Computed values

| compound | space group | case | experiment | method | remark | result |
|---|---|---|---|---|---|---|
| Co2HfGa | P4/mmm | +1.5% biaxial strain in the (001) plane | - | r²SCAN | - | density of electronic states g(E) within roughly 0.2 eV on either side of the Fermi level 0.803 states/eV per atom; average Fermi velocity 2.633 10⁵ m/s; ⟨σ∥⟩ (tension positive) 2.519 GPa |
| Ga3SbN3As | P3m1 | lattice parameters set to Ga3AlN3As values | - | HSE | - | computed electronic band gap 0.00 eV |
| AuPSe4 | P-1 | - | - | optB88-vdW | - | direction-averaged hole mass mh (harmonic mean) 1.752 m0 |
| cubic ZrO2 | Fm-3m | - | ZrO2 (monoclinic, P21/c): smallest direct gap = 5.3 eV (electron energy loss spectroscopy) | SOGGA11-X | - | computed lowest direct bandgap 7.583 eV |
| SnPb2O6 | C2/m | - | - | DFT-LDA | doubtful: it includes the strain energy of another functional's geometry | PbO2–SnO2 mixing energy (C2/m endmembers as reference) 2.993 meV atom⁻¹ |
| Zn3HgSn8 | Pm-3m | - | - | r²SCAN | - | density ρ 7.187 g/cm^3; avg. NN distance rNN 2.914 angstrom; a-axis length 6.776 angstrom; average Hg-site bond length (8 nearest neighbors) 3.032 angstrom |
| TiNiPt5 | P4/mmm | - | - | HSE | - | computed electronic band gap 0.00 eV |
| In4Sb3P | Cm | - | - | r²SCANh | doubtful: it includes the strain energy of another functional's geometry | InSb–InP mixing energy (P63mc endmembers as reference) 43.10 meV atom⁻¹ |
| RuCu3 | Pmmm | lattice parameters set to RuIr3 values | - | r²SCAN | - | density of electronic states g(E) within roughly 0.2 eV on either side of the Fermi level 0.910 states/eV per atom; average Fermi velocity 3.213 10⁵ m/s; direction-averaged Drude plasma frequency 4.878 eV; ⟨ρλ⟩ (orientational average) 8.800 10⁻¹⁶ Ω m² |
| Sc2YAlO6 | R-3 | - | - | DD-r²SCANH | - | computed lowest direct bandgap 7.166 eV |
| CuGaSeTe | I212121 | - | - | PET-OMAD-S (machine-learned potential) | - | mean atomic volume 24.1 Å3/atom |
| NiCuGa | Amm2 | - | - | PET-OMat-S (machine-learned potential) | - | bulk modulus B 108 GPa |
| Cd4SnTe5 | R-3m | - | - | r²SCAN+rVV10 | - | formation energy per atom -0.39 eV per atom |
| Nb2Pd | Fmmm | biaxially strained by -0.5% in the (100) plane | - | HSE12s | - | density of electronic states g(E) within roughly 0.2 eV on either side of the Fermi level 0.566 states/eV per atom; average Fermi velocity 6.036 10⁵ m/s; elastic strain energy 0.414 meV atom⁻¹; ⟨σ∥⟩ (tension positive) -0.776 GPa |
| Au2Cu2SnSb | I4mm | +1% biaxial strain in the (001) plane | - | HSE | doubtful | elastic strain energy 1.288 meV atom⁻¹ |
| CsPSSe2 | Immm | -1.6% axial strain in the [100] direction | - | PET-OMAD-S (machine-learned potential) | - | elastic strain energy 0.761 meV atom⁻¹; σ_uniaxial (tensile > 0) -0.515 GPa |